With DFT (r2SCAN), we obtain for ZrVTc (Imma, no. 74) a shear modulus of 59 GPa and a modulus of elasticity of 159 GPa.
With DFT (r2SCAN), we obtain for Y₁₆Bi₁₅CrO₄₈ (P1, no. 1) a shear modulus of 36 GPa and a modulus of elasticity of 87 GPa.
With r²SCAN+U, we obtain for Li₂WF₆ (P3̄1m, no. 162) a shear modulus of 33 GPa and a modulus of elasticity of 85 GPa.
With DFT (r2SCAN), we obtain for V₃AsO (Cmcm, no. 63) a shear modulus of 63 GPa and a modulus of elasticity of 161 GPa.
Calculations on Ti4SnSe8 (R-3m) with r²SCAN+rVV10 yield a shear modulus of 29 GPa and a modulus of elasticity of 70 GPa.
With r²SCAN+U, we obtain for Rb₂VO₃ (Cmce, no. 64) a shear modulus of 16 GPa and a modulus of elasticity of 43 GPa.
Calculations on Zn₃In₂S₆ (P3m1, no. 156) with r²SCAN+rVV10 yield a shear modulus of 26 GPa and a modulus of elasticity of 68 GPa.
With DFT (r2SCAN), we obtain for Ba₃Ti₂O₆ (I4/mmm, no. 139) a shear modulus of 59 GPa and a modulus of elasticity of 150 GPa.
With r²SCAN+U, we obtain for Sr₁₆V₁₂O₃₉ (P1̄, no. 2) a shear modulus of 86 GPa and a modulus of elasticity of 215 GPa.
Calculations on Li₂Sc₃Pt₃ (P6₃/mcm, no. 193) with DFT (r2SCAN) yield a shear modulus of 24 GPa and a modulus of elasticity of 67 GPa.
With r²SCAN+rVV10, we obtain for BaCdS₂ (Pnma, no. 62) a shear modulus of 23 GPa and a modulus of elasticity of 60 GPa.
Calculations on Gd₂Pd₂Cd (P4/mbm, no. 127) with DFT (r2SCAN) yield a shear modulus of 29 GPa and a modulus of elasticity of 79 GPa.
With r²SCAN+rVV10, we obtain for rutile (TiO₂) a shear modulus of 118 GPa and a modulus of elasticity of 305 GPa. Experiment gives TiO2 (P42/mnm) a shear modulus of 111 GPa (rutile) and a Young's modulus of 283 GPa (rutile, ceramic).
Calculations on Ga₆SnTe₁₀ (C2, no. 5) with r²SCAN+rVV10 yield a shear modulus of 16 GPa and a modulus of elasticity of 39 GPa. Experimentally, Ga6SnTe10 (P3121) has a Young's modulus of 36.7 GPa (polycrystal, 97% dense, 298 K, ultrasonic).
With r²SCAN+rVV10, we obtain for Ge3VS8F48 (P-1) a shear modulus of 6 GPa and a modulus of elasticity of 16 GPa.
Calculations on Os3Te8 (R-3) with DFT (r2SCAN) yield a shear modulus of 57 GPa and a modulus of elasticity of 136 GPa.